Benchmark for chalcopyrite MgSiAs2

Lattice constant c. Calculations give 10.69 Å with HSE06, 10.62 Å with GGA-PBEsol, 10.7 Å with r²SCAN and 10.82 Å with GGA-PBE. In the lab it is 10.6 Å.

Lattice constant a. Calculations give 5.967 Å with GGA-PBE, 5.912 Å with r²SCAN, 5.936 Å with GGA-PBEsol and 5.911 Å with HSE06. In the lab it is 5.908 Å.

Band gap. Calculations give 1.52 eV with r²SCAN, 1.76 eV with LAK, 1.96 eV with GW (G0W0@HSE06), 1.23 eV with TPSS, 1.95 eV with DD-r²SCANH, 1.81 eV with HSE06, 2.17 eV with GW (G0W0@r²SCAN), 1.74 eV with HSE06, with r²SCAN's spin-orbit correction, 2.09 eV with G0W0@r²SCAN, 1.90 eV with mBJ, 2.45 eV with PBE0, 1.09 eV with LDA, 1.26 eV with GGA-PBE and 1.26 eV with PBE+D2. Experiment gives 1.83 eV.